Computed values

DFT-PBE predicts that tetragonal TaNbO5 [#107] (at a pressure of 2 GPa) has a volume of 18.9 Å³/atom.
DFT (LDA) predicts that Sb [Cmce] has a volume of 29.3 Å³/atom. When Sb (R-3m) is measured, the volume is 29.96 Å³/atom (4 K, diffraction).